DFT results

compound  space group  case  theory  remark  highest optical phonon frequency at Γ [cm⁻¹]  observed
sphalerite-type cadmium telluride  -  -  DFT-PBE  without LO-TO splitting  132  highest zone-centre phonon 141 cm⁻¹ (Raman scattering)
trigonal Cu2GaInO4  P-3m1  +1.2% (0001) biaxial strain  MACE-MPA-0+D3(BJ) (machine-learned potential)  without LO-TO splitting  676  -
orthorhombic As3B4In4P5  Pmm2  -  PET-MAD-S 1.6 (machine-learned potential)  without LO-TO splitting  648  -
SrCaF4  R-3m  +1.5% biaxial strain in the (0001) plane  DFT-PBE  without LO-TO splitting  321  -
trigonal MoSeTe3W  P3m1  -0.75% (0001) biaxial strain  rev-vdW-DF2  without LO-TO splitting  310  -
trigonal Al3As2Sb  P3m1  -  DFT-PBEsol  without LO-TO splitting  368  -
trigonal SeTeZn2  P3m1  -1.5% biaxial strain in (11-20), no Poisson relaxation  PBE+D3  without LO-TO splitting  237  -
KNbO3  P4mm  -  PBE+D3(BJ)  without LO-TO splitting  605  KNbO3 (orthorhombic perovskite, Amm2): highest zone-centre phonon 601 cm⁻¹ (ceramic, Raman)
tetragonal AsCd2H  P4/mmm  -  PET-OMAD-S (machine-learned potential)  without LO-TO splitting  591  -
BNO2  -  freestanding sheet, uniaxial strain of +1% in the sheet plane, transverse to the shortest primitive vector  SevenNet-0 (machine-learned potential)  without LO-TO splitting  1039  -
tetragonal AgIn  P4/mmm  -  DFT-PBE  without LO-TO splitting  127  -
monoclinic CoNi2Pt3  P2/m  -  EAM (force field)  without LO-TO splitting  245  -